Computed values

LDA run on PtSn4 in Ccce, +1.5% shear strain between [010] and [001] finished: electronic DOS in a window of about ±0.2 eV centered on the Fermi energy = 0.327 states/eV per atom
GLLB-SC run on Na2Ta2Se3S in P3m1 (remark: doubtful) finished: direction-averaged hole mass m_h (harmonic mean) = 0.776 m_e
optPBE-vdW run on Hf2IrPdSi2 in P21/m (remark: doubtful: it includes the strain energy of another functional's geometry) finished: total energy with respect to the P21/c-ordered phase = 9.094 meV per atom
GGA-PBEsol run on Fe2Co3Pt in P-3m1, +2.4% uniaxial strain along [0001], other dimensions held finished: electronic DOS in a window of about ±0.2 eV centered on the Fermi energy = 0.818 states/eV per atom, spin polarization near the Fermi level = -56.93 %, maximum local spin moment = 2.672 μB, E(ε) − E(0) = 8.170 meV per atom, axial stress under uniaxial loading (tensile positive) = 9.405 GPa
r²SCAN run on Ca4Bi4O8IBr3 in Cm, -1.5% biaxial strain in the (010) plane finished: maximum first-shell bond length around calcium = 2.329 Å, lattice strain perpendicular to the (010) planes = 0.668 %
GGA-PBEsol run on TiVN2 in R-3m, -0.75% biaxial strain in the (0001) plane finished: volume per atom = 9 Å^3/atom
r²SCAN run on arsenic pentachloride in P63/mmc, on the lattice of SbCl5 (remark: doubtful) finished: direction-averaged hole mass m_h (harmonic mean) = 5.359 m_e
HSE06+D3(BJ) run on Ga2S2Te in R-3m, -1% biaxial strain in the (0001) plane finished: electronic DOS in a window of about ±0.2 eV centered on the Fermi energy = 0.174 states/eV per atom
HSE run on Na2Ba2UO2S4 in P-1 finished: volume per atom = 23 Å^3/atom [expt.: volume = 22.92 Å³/atom (100 K, diffraction)]
HSE run on HfPd5 in Cmmm (remark: doubtful: it includes the strain energy of another functional's geometry) finished: enthalpy of formation = -0.8 eV/atom
HSE06+D3 run on C8H4N2Se2 in P21/c, at 1 GPa finished: lowest zone-centre optic mode frequency (negative when imaginary) = 34.69 cm⁻¹
BEEF-vdW run on PtCo5Al6 in Cmmm finished: volume per atom = 12 Å^3/atom
HSE06+D3(BJ) run on Sb6S2Se2Te5 in C2/m finished: calculated lowest direct band-gap energy E_dir = 0.657 eV
GGA-PBEsol run on FePd9Zn2 in P4/mmm finished: electronic DOS in a window of about ±0.4 eV centered on the Fermi energy = 0.873 states/eV per atom, spin polarization near the Fermi level = -13.16 %, maximum local spin moment = 3.103 μB
SevenNet-l3i5 (machine-learned potential) run on TiIr5 in F-43m finished: enthalpy of formation = 0.0 eV/atom
PET-OMat-S (machine-learned potential) run on CoNi4Cu3 in Cmm2 finished: enthalpy of formation = 0.1 eV/atom
MACE-MPA-0 (machine-learned potential) run on Ga2Al4P3Sb3 in P-4m2, -3.6% biaxial strain in the (001) plane finished: E(ε) − E(0) = 18.51 meV per atom, ⟨σ_∥⟩ (tension positive) = -3.279 GPa
PBEsol+D3(BJ) run on CH4N2Te in Pnma (remark: doubtful) finished: direction-averaged hole mass m_h (harmonic mean) = 2.640 m_e
SCAN+rVV10 run on W2VS5Te in P3m1 finished: volume per atom = 19 Å^3/atom
OFR2 run on TiFe4In in F-43m (remark: doubtful) finished: net spin moment = 1.0 μB/atom
HSE run on AgAl2Se4 in P-42m finished: calculated electronic band gap = 0.0 eV
SevenNet-l3i5+D3(BJ) (machine-learned potential) run on RbKH2I4 in I422, -1.5% uniaxial strain along [100] finished: E(ε) − E(0) = 0.316 meV per atom, axial stress under uniaxial loading (tensile positive) = -0.196 GPa
WC run on Sc2TiN3 in Cmmm (remark: doubtful: it includes the strain energy of another functional's geometry) finished: enthalpy of formation = -2.3 eV/atom
LDA+U run on Gd2MnIr4As3 in P-4m2 finished: net spin moment = 1.6 μB/atom
LDA run on B1 cadmium telluride, +1.6% uniaxial strain along [001] finished: electronic DOS in a window of about ±0.2 eV centered on the Fermi energy = 0.508 states/eV per atom, ⟨v_F⟩ = 5.658 10⁵ m/s
HSE run on RbLiSiF6 in P312 finished: electron effective mass m* = 0.64 m_e
OFR2 run on La3CeCu2O8 in Amm2, at 6 GPa (remark: doubtful: the average over energy may be far from the value at the Fermi level itself, and can even change the other way) finished: electronic DOS in a window of about ±0.4 eV centered on the Fermi energy = 0.605 states/eV per atom
GW (G₀W₀@r²SCAN) run on wurtzite-kesterite copper zinc silicon sulfide, -1.5% biaxial strain in the (001) plane finished: calculated lowest direct band-gap energy E_dir = 2.741 eV [expt.: unstrained Cu2ZnSiS4 (wurtz-stannite, Pmn21): smallest direct gap = 3.39 eV (single crystal, E perpendicular to c, extrapolated to 0 K, piezoreflectance)]
M05-2X run on Li2EuGeS4 in I-42m, +1.5% biaxial strain in the (100) plane finished: net spin moment = 0.9 μB/atom
r²SCAN+SOC run on ScTiNb2Si2 in Ima2 (remark: doubtful: it includes the strain energy of another functional's geometry) finished: enthalpy of formation = -0.6 eV/atom
PET-OMat-S (machine-learned potential) run on CsZn4N2As in P4/mmm finished: volume per atom = 18 Å^3/atom
HSE run on LiCa5Zn5Sn in Imm2 finished: electronic DOS in a window of about ±0.4 eV centered on the Fermi energy = 0.452 states/eV per atom